First-principles data

Compound	Symmetry	System	Theory	Enthalpy of formation [eV per atom]	observed
FeUAs	Pnma	-	r²SCAN	-0.57	-
Ca₅TlGe₉O₂₄	P1	-	r²SCAN	-2.20	-
Ga₃Ir₃Ge₄	Im3̄m	-	r²SCAN	-0.40	-
Cd₇LaCa₆NaAs₆Se₆	Pm	-	r2SCAN+rVV10	-1.26	-
Al₂Zn₇Ge₇As₁₆	P4̄	spin-restricted	HSE06	-0.26	-
ScZrRe3Al	P63mc	-	PBEsol	-0.43	-
GaAsS₄	I4̄	-	r2SCAN+rVV10	-0.35	-
Nb₈O₁₄H	P2/m	-	r²SCAN	-2.53	-
cubic barium zirconium oxide	Pm3̄m	-	r²SCAN	-3.60	formation enthalpy -1780 kJ/mol, or -3.689 eV/atom (298 K, Barin's thermochemical tables)
CuTiTaO5	C2/m	-	r²SCAN	-2.66	-
GeAsSe	Pnna	-	HSE06+D3	-0.18	-
Sr₂Ca₇O₁₈H₁₆	C2/m	-	r²SCAN	-1.99	-
α-nickel(II) molybdate	-	-	r2SCAN+U	-1.74	formation enthalpy -251.3 kcal/mol (298 K)
Ni₅TaTe₂	I4/mmm	-	r2SCAN+rVV10	-0.27	-
Ga₂ZnGeN₄	Pmn2₁	-	HSE06	-0.41	-
InCu₂Y₂	P4/mbm	-	r²SCAN	-0.43	-
InMgF₃	Pm3̄m	-	r2SCAN+rVV10	-3.01	-
RuZrRhScTe₂	P2₁/m	-	r²SCAN	-0.76	-
BaTeI	Immm	-	r2SCAN+rVV10	-1.75	-
W₂PaBaN₆	P4/mmm	-	r²SCAN	-1.14	-
Al₄InN₅	I4̄	-	r²SCAN	-1.28	-
CrSr₄O₆	R3̄c	-	r²SCAN	-2.82	-
Mg3Sn2B4	P-3m1	-	r2SCAN+rVV10	-0.09	-
AcO	P-3m1	-	r2SCAN+rVV10	-3.02	-